First-principles data

formula & symmetry & case & experimental value & method & remark & result \\
\hline
SiO2 & P6322 & +3.38% shear strain between [11-20] and [1-100] & - & r²SCAN+D4 & - & energy relative to the unstrained cell 0.555 meV/atom; shear stress 1.025 GPa \\
MoCu4 & I4/m & - & - & PBEsol & - & resistivity times mean free path, ρλ (along c) 10.92 10⁻¹⁶ Ω m² \\
orthorhombic tungsten niobium carbide W$_{3}$NbC$_{4}$ & #38 & - & - & PET-MAD-S 1.6 (machine-learned potential) & - & lowest optical phonon at the zone centre (negative if imaginary) 168.4 cm⁻¹ \\
monoclinic Mg$_{2}$Bi$_{2}$S$_{4}$BrCl & #8 & - & - & PBEsol & - & electron effective mass 0.41 m_e \\
tetragonal IrAsO$_{4}$ & #109 & - & - & r²SCAN+rVV10 & doubtful: it includes the strain energy of another functional's geometry & formation energy -1.09 eV/atom \\
cubic antiperovskite Mg$_{3}$NSb & - & at 5 GPa & Mg3NSb (Pm-3m): smallest direct gap = 1.3 eV (film, 295 K, optical absorption onset) & DD-r²SCANH & - & calculated smallest direct gap 1.657 eV \\
monoclinic calcium hafnium tantalum antimonide Ca$_{2}$HfTaSb$_{4}$ & #10 & - & - & HSEsol & - & density of states within about 0.2 eV of the Fermi level 0.367 states/eV per atom; shear modulus (Hill average) 37.93 GPa; Young's modulus (Hill average) 95.90 GPa; Poisson's ratio (Hill average) 0.264; longitudinal speed of sound in a polycrystal 4.004 km/s; transverse speed of sound in a polycrystal 2.267 km/s \\
rhombohedral Sn$_{2}$HfSiO$_{6}$ & #146 & -3% biaxial strain in the (0001) plane & - & G0W0+BSE & - & energy of the lowest bright exciton 4.361 eV; refractive index at 589 nm with excitons 2.178 \\
monoclinic Sr$_{4}$CdCuP$_{2}$As$_{2}$ & #6 & - & - & rSCAN & - & calculated band gap 0.00 eV \\
tetragonal TiGeO$_{4}$ & #119 & -2.4% biaxial strain in the (001) plane & - & HSEsol & - & calculated smallest direct gap 4.303 eV \\
Rb2MnCl4Br2 & I4/mmm & - & - & rSCAN & - & magnetic moment 0.33 μB/atom \\
orthorhombic cesium calcium tantalum oxide CsCa$_{2}$TaO$_{5}$ & #71 & on the lattice of RbCa2TaO5 & - & vdW-DF3-opt2 & - & calculated smallest direct gap 3.299 eV \\
hexagonal calcium yttrium boride CaYB$_{4}$ & #191 & on the lattice of CaScB4 & - & revTPSS & - & density of states within about 0.2 eV of the Fermi level 0.267 states/eV per atom \\
trigonal SnGeSi$_{4}$ & #156 & - & - & LDA & - & volume 22.1 Å³/atom \\
rhombohedral TlPF$_{6}$ & #166 & -0.8% biaxial strain in the (0001) plane & - & HSE06 & - & calculated smallest direct gap 7.401 eV \\
tetragonal Ag-Zn-Ga compound Ag$_{2}$ZnGa & #119 & - & - & r²SCAN & doubtful & resistivity times mean free path, ρλ (along c) 14.07 10⁻¹⁶ Ω m² \\
trigonal HgZn$_{3}$STe$_{3}$ & #156 & - & - & PBEsol+U & - & volume 27.0 Å³/atom \\
orthorhombic lanthanum copper silicide La$_{2}$Cu$_{3}$Si & #25 & - & - & PBEsol & - & density of states within about 0.2 eV of the Fermi level 0.620 states/eV per atom; shear modulus (Hill average) 22.57 GPa; Young's modulus (Hill average) 61.91 GPa; Drude plasma energy (mean over directions) 3.119 eV; resistivity times mean free path, ρλ (mean over directions) 19.04 10⁻¹⁶ Ω m²; Poisson's ratio (Hill average) 0.371 \\
cubic magnesium palladium copper silicide MgPdCuSi & #216 & - & - & GAM & - & elastic constant C44 107.0 GPa; Poisson's ratio (Hill average) 0.305; longitudinal speed of sound in a polycrystal 5.826 km/s; transverse speed of sound in a polycrystal 3.085 km/s; elastic Debye temperature 429.6 K \\
monoclinic copper nickel oxide CuNiO$_{2}$ & #12 & - & - & HSE06 & doubtful: it relaxed to a cell whose proportions differ from the given one's by over 8% & volume 10.4 Å³/atom \\
orthorhombic Mg-Sc-Pt compound MgScPt & #63 & - & - & mBEEF & - & density of states within about 0.2 eV of the Fermi level 0.601 states/eV per atom \\
Li2MgCl2Br2 & Cmmm & - & - & PET-MAD-S 1.6 (machine-learned potential) & - & volume 21.5 Å³/atom \\
tetragonal GeSi$_{2}$ & #119 & -1.2% uniaxial strain along [001] & - & Tersoff (force field) & - & volume 20.8 Å³/atom \\
triclinic magnesium lead gallium oxide MgPb$_{3}$Ga$_{4}$O$_{10}$ & #1 & - & - & PBEsol & - & bulk modulus 60 GPa \\